DFT results

| Formula | Space group | System | Functional | Remark | Result | lab value |
|---|---|---|---|---|---|---|
| penroseite (NiSe2) | - | - | optB88-vdW | - | volume 17.6 A^3/atom | volume = 17.67 Å³/atom (diffraction) |
| chalcopyrite ZnGeP2 | - | - | r²SCAN0 | the highest of several in any direction | longitudinal-optical (LO) phonon frequency at the Brillouin zone center 424 1/cm | - |
| double perovskite Cs2NaFeCl6 | #225 | - | vdW-DF2 | without LO-TO splitting | top zone-centre optical mode 261 1/cm | highest zone-centre phonon = 299.7 cm⁻¹ (single crystal, 110 K, polarised Raman scattering) |
| orthorhombic Ba4Ru3O10 | #64 | - | rev-vdW-DF2 | - | C33 162 GPa; C44 49.0 GPa; C66 42.9 GPa | - |
| marcasite-type FeSe2 | Pnnm | - | r²SCAN | - | net spin moment 0.00 μ_B/atom | - |
| C14 TaMn2 | - | - | BEEF-vdW, with its ensemble's spread | - | heat of formation -0.23 eV atom⁻¹ | formation enthalpy = -43 kJ/mol (give or take 0.026, by direct synthesis calorimetry) |
| antifluorite Li2Se | - | - | HSE06+D3 | - | calculated bandgap 3.73 eV | - |
| hexagonal In2BP3O12 | #176 | - | PBE0 | - | calculated bandgap 6.84 eV | - |
| tetragonal BaWO4 | - | using the r²SCAN-relaxed structure | HSE | - | calculated bandgap 6.33 eV | - |
| RhPb | P6/mmm | - | HSEsol | - | heat of formation -0.30 eV atom⁻¹ | formation enthalpy = -33 kJ/mol, or -0.171 eV/atom (high-temperature direct synthesis calorimetry) |
| orthorhombic RbTiO(AsO4) | #33 | - | PBE0 | - | electronic part of the relative permittivity (εel) 3.25 | - |
| tetragonal Tl2TeBr6 | #128 | structure relaxed with r2SCAN+rVV10 | DD-RSH-CAM with spin-orbit coupling | - | calculated Eg^dir 3.20 eV | optical gap = 2.06 eV (optical) |
| rock-salt MgS | Fm-3m | - | DFT-LDA | - | electronic part of the relative permittivity (εel) 5.59 | electronic permittivity = 5.11 (rock-salt) |
| orthorhombic Ba5In4Te4S7 | #44 | - | vdW-DF3-opt2 | - | volume 31.3 A^3/atom | volume = 31.43 Å³/atom (293 K, diffraction) |
| chalcopyrite CuInSe2 | #122 | - | revTPSS | - | bulk modulus B0 59 GPa | bulk modulus = 53.6 GPa (chalcopyrite) |
| zinc blende AlAs | - | - | GGA-PBEsol | - | heat of formation -0.44 eV atom⁻¹ | formation enthalpy = -120 kJ/mol |
| Ni2Si | Pnma | - | r²SCAN+D3 | - | C33 379 GPa; C44 68.7 GPa; C66 84.1 GPa | - |
| hexagonal NbB2 | - | - | optB86b-vdW | - | heat of formation -0.74 eV atom⁻¹ | formation enthalpy = -255.9 kJ/mol (298 K, fluorine bomb calorimetry) |
| hexagonal CaTa4O11 | #182 | - | HSE | - | low-frequency dielectric constant 36.6 | static permittivity = 52.3 (along c, LCR meter) |
| C14 GdRu2 | - | - | LAK | - | net spin moment 1.84 μ_B/atom | saturation moment per atom = 2.12 μB (C14) |
| hexagonal Lu5In3 | #193 | - | rVV10 | - | cell parameter a 8.899 Å; c-axis length 6.355 Å | - |
| orthorhombic PdSe2 | #61 | - | SCAN | - | cell parameter a 5.734 Å; lattice constant b 5.873 Å; c-axis length 8.153 Å | a = 5.741, b = 5.866, c = 7.691 Å (powder, on the paper's own axes) |
| tetragonal TbB4 | #127 | - | r²SCAN | - | shear modulus (isotropic average) 153 GPa; orientation-averaged Young's modulus 360 GPa; isotropic transverse contraction ratio 0.178; C11 464 GPa; C12 76.1 GPa; C33 457 GPa | - |
| NaNO2 | Imm2 | - | r²SCAN+D4 | - | bulk modulus B0 32 GPa | bulk modulus = 21.9 GPa (single crystal, diamond-anvil single-crystal XRD) |